Cs2TcF6 (P-3m1): theory against experiment

### Lattice constant c
| source | value | notes |
|---|---|---|
| expt. | 4.98 Å | 200 K, diffraction |
| r2SCAN | 4.953 Å | calculated |

### Volume
| source | value | notes |
|---|---|---|
| expt. | 18.66 Å³/atom | 200 K, diffraction |
| LDA | 16.74 Å³/atom | calculated |
| MACE-MPA-0 (machine-learned potential) | 20.41 Å³/atom | calculated |
| PET-OMAD-S (machine-learned potential) | 18.43 Å³/atom | calculated |
| SevenNet-0 (machine-learned potential) | 20.2 Å³/atom | calculated |
| PET-MAD-S 1.6 (machine-learned potential) | 18.57 Å³/atom | calculated |
| r2SCAN | 18.69 Å³/atom | calculated |
| PBEsol | 18.31 Å³/atom | calculated |

### Lattice constant a
| source | value | notes |
|---|---|---|
| expt. | 6.24 Å | 200 K, diffraction |
| r2SCAN | 6.241 Å | calculated |